First-principles data

We ran DFT (PBE) on Cd3F2Br4 (space group I4/mmm) and found that its cell volume per atom is 31.3 Å³/atom.

We ran DFT (PBEsol) on a free-standing 2D crystal of Mo3SSe3Te2 (remark: doubtful) and found that its IP is 5.27 eV.

We ran RPBE on the (100) surface of Au3Bi (space group Pmmn) (7.0 Å film) (remark: doubtful: it includes the strain energy of another functional's geometry) and found that its surface energy σ is 0.51 J/m^2.

When Al5InAs5P (space group Cm) is calculated with DFT (PBE), the mean separation ⟨d⟩ between indium and its 4 closest neighbors is 2.621 Å and the mean separation ⟨d⟩ between aluminum and its 4 closest neighbors is 2.472 Å.

When Sc2GaAlO6 (space group R3) is calculated with DFT (PBEsol), the a is 5.109 Å and the cell length c is 13.74 Å.

Measurements on undoped NaNO2 (Imm2) find an optical gap of 3.22 eV (77 K, optical absorption onset). We ran HSE06@PBE on a F_O center in ferroelectric NaNO2 (1 of 16 replaced) and found that its calculated widest band gap in the vicinity of the Fermi level is 2.986 eV, its calculated E_gap (HOMO-LUMO) is 2.986 eV, its net spin magnetisation per cell is 1 μ_B and its maximum spin magnetic moment on a single atom is 0.266 μ_B.

When CdZnCl4 (space group P2/m) is calculated with PET-OMat-S+D3(BJ) (machine-learned potential), the bulk modulus K is 22 GPa.

We ran vdW-DF-cx on the (11-20) surface of alpha-MoB2 (space group P6/mmm) (10.6 Å film) and found that its WF is 5.40 eV.

When WMoP2As2 (space group P1) is calculated with DFT (PBEsol), the N(E) within ~0.4 eV of EF is 0.219 states/eV per atom.

We ran DFT (LDA) on a (100)-oriented NbAs2 surface (space group C2/m) (thickness t = 8.1 Å) and found that its N(E) within ~0.2 eV of EF is 0.476 states/eV per atom.

We ran PBE+D3 on CaGaGe (space group P6_3/mmc) and found that its N(E) within ~0.4 eV of EF is 0.197 states/eV per atom.

When a neutral W vacancy in ZrWC (space group P3m1) (27-atom cell, from the pure elements) is calculated with LAK (remark: doubtful: it includes the strain energy of another functional's geometry), the ΔEf is 3.71 eV.

When a C_N center (next to 3 Mo and 3 Nb) in TiNb2MoN4 (space group P-3m1) (25% C substitution) is calculated with DFT (PBEsol), the a is 2.925 Å, the cell length c is 11.16 Å, the ⟨dNN⟩ (dopant site, 6-fold coordination) is 2.202 Å and the change in cell volume per atom is 1.463 %.

We ran PET-OMAD-S (machine-learned potential) on In8SbP3As4 (space group R3m) and found that its Hill shear modulus is 26.13 GPa, its Young's modulus E in the Hill approximation is 67.73 GPa, its second-order elastic constant C11 is 96.50 GPa, its second-order elastic constant C12 is 38.16 GPa, its second-order elastic constant C13 is 31.79 GPa and its second-order elastic constant C33 is 101.5 GPa.

We ran DFT (PBEsol) on HfTi4VN6 (space group P3m1) and found that its enthalpy of formation is -1.81 eV atom⁻¹.

We ran DFT (PBE) on a (100)-oriented GaAl2N3 surface (space group Cmc2_1) (thickness t = 14.1 Å) (remark: doubtful: it includes the strain energy of another functional's geometry) and found that its surface energy σ is 2.25 J/m^2.

In the lab, bulk AuSn (B8_1, P63/mmc) shows a band gap of 0 eV (a metal, no gap). When a (10-10)-oriented NiAs-type AuSn surface (thickness t = 11.3 Å) is calculated with DFT (PBEsol), the calculated VBM–CBM gap is 0.00 eV.

We ran HSEsol on a free-standing 2D crystal of Pb2Sn2I3Br5 (remark: doubtful: it includes the strain energy of another functional's geometry) and found that its enthalpy of mixing from the two-dimensional end members PbSnBr4 and PbSnI4 of the same structure type is 0.284 meV atom⁻¹.

When a neutral Si vacancy (site 2 of 2) in ZrSiC2 (space group P3m1) (32-atom cell, from the pure elements) is calculated with DFT (PBEsol), the ΔEf is 5.92 eV.

We ran rev-vdW-DF2 on TaWS4 (space group P-6m2) and found that its enthalpy of formation is -1.07 eV atom⁻¹.

We ran SCAN on the (110) surface of rock-salt AlAs (space group Fm-3m) (13.0 Å film) (remark: doubtful) and found that its N(E) within ~0.2 eV of EF is 0.246 states/eV per atom.

When a (110)-oriented beta-HgS surface (thickness t = 12.5 Å) is calculated with vdW-DF-cx, the electron affinity is 5.18 eV.

We ran DFT (LDA) on a (10-10)-oriented WTiC2 surface (space group R-3m) (thickness t = 5.2 Å) and found that its N(E) within ~0.2 eV of EF is 0.472 states/eV per atom.

When the (010) surface of anduoite (RuAs2) (thickness t = 15.4 Å) is calculated with DFT (PBE), the electron affinity is 4.77 eV.